Calculations on orthorhombic CuLaBaS₂Se (space group Cmcm, orthorhombic) with HSE06 yield a computed widest band gap in the vicinity of the Fermi level of 2.321 eV and a computed energy separation between the highest filled and lowest empty states of 2.321 eV.
Calculations on substitutional P on the S site (2-fold site) in monoclinic PtGeS₂Se (space group C2/m, monoclinic) (8.33% P) with HSE06 yield a computed widest band gap in the vicinity of the Fermi level of 1.159 eV, a computed energy separation between the highest filled and lowest empty states of 1.159 eV, a cell spin magnetic moment of 1 Bohr magnetons and a maximum atom-resolved spin moment of 0.469 Bohr magnetons.
Calculations on a neutral vacant P site in monoclinic ThBaP₂O₈ (space group C2/c, monoclinic) (48-atom cell) with mTASK yield a computed widest band gap in the vicinity of the Fermi level of 3.547 eV and a computed energy separation between the highest filled and lowest empty states of 1.657 eV.
With SG4, we obtain for substitutional Cl on the O site in rhombohedral TaBiBa₂O₆ (space group R3̄, rhombohedral) (1 in 24) a computed widest band gap in the vicinity of the Fermi level of 2.164 eV and a computed energy separation between the highest filled and lowest empty states of 0.000 eV. As measured, TaBiBa2O6 (R-3) has a band gap of 3.2 eV (film, 40 nm, optical absorption).
Calculations on substitutional Sr on the Ba site (7-fold site) in orthorhombic Ba₂SiO₄ (1 in 8) with r2SCAN+rVV10 yield a computed widest band gap in the vicinity of the Fermi level of 5.434 eV and a computed energy separation between the highest filled and lowest empty states of 5.434 eV.
With HSE06, we obtain for substitutional Hf on the Sr site in orthorhombic SnSr₂O₄ (space group Cmce, orthorhombic) (1 in 8) a computed widest band gap in the vicinity of the Fermi level of 3.023 eV and a computed energy separation between the highest filled and lowest empty states of 3.023 eV. In the lab, undoped SnSr2O4 (Cmce) shows an optical gap of 4.6 eV (roughly, at an unstated temperature, by optical absorption).
Calculations on substitutional In on the Te site in monoclinic KTeOF₃ (space group P2₁, monoclinic) (25% In) with GW (G₀W₀@r2SCAN) (remark: doubtful) yield a computed widest band gap in the vicinity of the Fermi level of 5.272 eV.
With HSE06, we obtain for a neutral Ga-on-Cu antisite in CuGaBr4 (space group I-4) (30-atom cell) a computed widest band gap in the vicinity of the Fermi level of 3.519 eV and a computed energy separation between the highest filled and lowest empty states of 3.519 eV.
Calculations on monoclinic ZnY₂O₄ (space group C2/m, monoclinic) with HISS yield a computed widest band gap in the vicinity of the Fermi level of 5.492 eV and a computed energy separation between the highest filled and lowest empty states of 5.492 eV.
Calculations on Cl substituting for Se in W2S3Se (space group P3m1) (1 in 4) with rev-vdW-DF2 yield a computed widest band gap in the vicinity of the Fermi level of 0.443 eV and a computed energy separation between the highest filled and lowest empty states of 0.000 eV.
Calculations on substitutional N on the O site (site 1 of 3) in monoclinic HfCaGeO₅ (space group C2/c, monoclinic) (1 in 20) with RS-DDH yield a computed widest band gap in the vicinity of the Fermi level of 4.071 eV, a computed energy separation between the highest filled and lowest empty states of 4.071 eV, a cell spin magnetic moment of 1 Bohr magnetons and a maximum atom-resolved spin moment of 0.715 Bohr magnetons.
Calculations on Sb substituting for Ge in YMnGeO5 (space group P-1) (1 in 4) with HSE06 yield a computed widest band gap in the vicinity of the Fermi level of 2.746 eV, a computed energy separation between the highest filled and lowest empty states of 2.746 eV, a cell spin magnetic moment of 1 Bohr magnetons and a maximum atom-resolved spin moment of 4.326 Bohr magnetons.
Calculations on trigonal ZnCdBa₂O₂S₂ (space group P3m1, trigonal) with GGA-PBEsol yield a computed widest band gap in the vicinity of the Fermi level of 2.059 eV and a computed energy separation between the highest filled and lowest empty states of 2.059 eV.
Calculations on chalcopyrite InCuS₂ with HISS yield a computed widest band gap in the vicinity of the Fermi level of 1.705 eV and a computed energy separation between the highest filled and lowest empty states of 1.705 eV. As measured, it has a band gap of 1.5 eV (chalcopyrite).
Calculations on Cl substituting for S in MgZn3S4 (space group P-43m) (1 in 16) with LDA+U yield a computed widest band gap in the vicinity of the Fermi level of 2.292 eV and a computed energy separation between the highest filled and lowest empty states of 0.000 eV. As measured, Zn0.75Mg0.25S (alloy, P63mc) has a band gap of 3.95 eV (film, 300 K, optical transmission).
With HSE06, we obtain for a neutral vacant O site (site 1 of 7) in triclinic CuGd₂S₂Te₂O₁₄ (space group P1̄, triclinic) (42-atom cell) (remark: doubtful) a computed widest band gap in the vicinity of the Fermi level of 3.865 eV.